{"formula": "Rb2SeCl4I2", "sg": "I4/mmm", "xc": "r2SCAN meta-GGA", "remark": "doubtful: two programs disagree under PBEsol", "c [angstrom]": 10.25}
{"formula": "BaCaF2", "sg": "R-3m", "case": "+1.6% uniaxial strain along [11-20]", "xc": "r2SCAN meta-GGA", "c [angstrom]": 18.84, "density [g/cm3]": 3.378, "average nearest-neighbor distance [angstrom]": 2.355, "min. Ca–1NN distance [angstrom]": 2.245, "distance from calcium to the furthest atom in its first coordination sphere [angstrom]": 2.245, "mean ε_trans [%]": -0.499}
{"formula": "stannite Cu2CdSnSe4", "sg": "I-42m", "case": "-1.2% biaxial strain in the (100) plane", "xc": "r2SCAN meta-GGA", "c [angstrom]": 11.33, "density [g/cm3]": 5.747, "average nearest-neighbor distance [angstrom]": 2.465, "min. Se–1NN distance [angstrom]": 2.414, "distance from selenium to the furthest atom in its first coordination sphere [angstrom]": 2.655, "ε⊥ (normal to the (100) plane) [%]": 1.581, "experimental value": "unstrained Cu2CdSnSe4 (tetragonal, I-42m): c = 11.39 Å, density 5.77 g/cm³"}
{"formula": "ScAu4", "sg": "I4/m", "case": "+2.4% uniaxial strain along [110]", "xc": "r2SCAN meta-GGA", "c [angstrom]": 3.996, "density [g/cm3]": 15.52, "average nearest-neighbor distance [angstrom]": 2.877, "min. Au–1NN distance [angstrom]": 2.869, "distance from gold to the furthest atom in its first coordination sphere [angstrom]": 3.082, "mean ε_trans [%]": -0.853}
{"formula": "IrCo2Si3", "sg": "P4/mmm", "xc": "DFT (PBEsol)", "remark": "doubtful", "c [angstrom]": 8.630}
{"formula": "SnB2TiO6", "sg": "R-3", "case": "-1.6% biaxial strain in the (11-20) plane", "xc": "r2SCAN meta-GGA", "c [angstrom]": 15.81, "density [g/cm3]": 4.336, "average nearest-neighbor distance [angstrom]": 1.539, "min. B–1NN distance [angstrom]": 1.369, "distance from boron to the furthest atom in its first coordination sphere [angstrom]": 1.373, "ε⊥ (normal to the (11-20) plane) [%]": 1.008}
{"formula": "SrTiO3", "sg": "R-3", "case": "-1.5% biaxial strain in the (10-10) plane", "xc": "r2SCAN meta-GGA", "c [angstrom]": 15.60, "density [g/cm3]": 4.693, "average nearest-neighbor distance [angstrom]": 1.992, "min. Ti–1NN distance [angstrom]": 1.885, "distance from titanium to the furthest atom in its first coordination sphere [angstrom]": 2.095, "ε⊥ (normal to the (10-10) plane) [%]": 1.202, "experimental value": "unstrained SrTiO3 (Pm-3m): density 5.1 g/cm³ (synthetic, specific gravity)"}
{"formula": "ZnInAlS4", "sg": "I-4", "case": "-3% biaxial strain in the (100) plane", "xc": "r2SCAN meta-GGA", "c [angstrom]": 10.10, "density [g/cm3]": 3.610, "average nearest-neighbor distance [angstrom]": 2.289, "min. Zn–1NN distance [angstrom]": 2.327, "distance from zinc to the furthest atom in its first coordination sphere [angstrom]": 2.333, "ε⊥ (normal to the (100) plane) [%]": 3.139}
{"formula": "CsLiCdF6", "sg": "P312", "xc": "r2SCAN meta-GGA", "remark": "doubtful: two programs disagree under PBEsol", "c [angstrom]": 6.548, "avg. NN distance at the Cd site (6 neighbors) [angstrom]": 2.063}
{"formula": "BaAu2GaIn", "sg": "F222", "xc": "r2SCAN meta-GGA", "c [angstrom]": 11.64, "density [g/cm3]": 9.568, "average nearest-neighbor distance [angstrom]": 2.905, "mean Ga–neighbor distance (4 nearest neighbors) [angstrom]": 2.743}
{"formula": "LiGeF3", "sg": "R3m", "xc": "r2SCAN meta-GGA", "remark": "doubtful: two programs disagree under PBEsol", "c [angstrom]": 7.183}
{"formula": "NbF4", "sg": "I4/mmm", "case": "-2% uniaxial strain along [100]", "xc": "r²SCAN+rVV10", "c [angstrom]": 7.796, "density [g/cm3]": 4.429, "average nearest-neighbor distance [angstrom]": 1.934, "min. F–1NN distance [angstrom]": 1.880, "distance from fluorine to the furthest atom in its first coordination sphere [angstrom]": 2.037, "mean ε_trans [%]": 0.094, "experimental value": "unstrained NbF4 (I4/mmm): a = 4.081, c = 8.162 Å (powder X-ray diffraction); unstrained NbF4 (tetragonal, I4/mmm): density 4.01 g/cm³ (298 K)"}
{"formula": "Bi2GeSb2Te7", "sg": "P-3m1", "xc": "r²SCAN+rVV10", "remark": "doubtful: two programs disagree under rVV10", "c [angstrom]": 24.27}
{"formula": "MgMnNi4Au2N2", "sg": "I4/mmm", "case": "-3% biaxial strain in the (100) plane", "xc": "r2SCAN meta-GGA", "remark": "not the ground state", "c [angstrom]": 7.793, "density [g/cm3]": 10.74, "average nearest-neighbor distance [angstrom]": 2.054, "min. N–1NN distance [angstrom]": 1.872, "distance from nitrogen to the furthest atom in its first coordination sphere [angstrom]": 2.025, "ε⊥ (normal to the (100) plane) [%]": 2.914}
{"formula": "Nb2FePtSn2", "sg": "I-42d", "case": "-1.5% biaxial strain in the (100) plane", "xc": "HSE06 hybrid DFT", "c [angstrom]": 11.88, "density [g/cm3]": 10.21, "average nearest-neighbor distance [angstrom]": 2.572, "min. Sn–1NN distance [angstrom]": 2.572, "distance from tin to the furthest atom in its first coordination sphere [angstrom]": 3.282, "ε⊥ (normal to the (100) plane) [%]": 1.316}
{"formula": "stannite Cu2CdSnTe4", "case": "+2.25% uniaxial strain along [100]", "xc": "r2SCAN meta-GGA", "c [angstrom]": 12.27, "density [g/cm3]": 5.928, "average nearest-neighbor distance [angstrom]": 2.650, "min. Cu–1NN distance [angstrom]": 2.591, "distance from copper to the furthest atom in its first coordination sphere [angstrom]": 2.593, "mean ε_trans [%]": -0.826, "experimental value": "unstrained Cu2CdSnTe4 (stannite, I-42m): a = 6.198, c = 12.256 Å (300 K); unstrained Cu2CdSnTe4 (tetragonal, I-42m): density 6.1318 g/cm³ (calculated from lattice parameters, X-ray diffraction)"}